First-principles data

Na2SrSiSe4 (I-42m); WC; volume: 26.7 Å³/atom
Ir4AgCu (Amm2), uniaxial strain ε = -2.4% along [010]; r2SCAN; volume: 14.2 Å³/atom
CaCrCl6 (R-3); HSE06; volume: 25.0 Å³/atom
AgLi2IrH6 (P-3m1); SevenNet-0 (machine-learned potential); volume: 10.9 Å³/atom
C4H3F2N (Pbca), at 2 GPa; r²SCAN+D3(BJ); volume: 9.0 Å³/atom; vs measured: C4H3F2N (Pbca) at ambient pressure: volume 10.40 Å³/atom (120 K, diffraction)
La3ZrIr2Rh2 (P4mm); PBEsol; volume: 20.8 Å³/atom
O1-NiO2, initially P-3m1; rev-vdW-DF2; volume: 9.8 Å³/atom
Ba3SiS (Imma); SG4; volume: 38.6 Å³/atom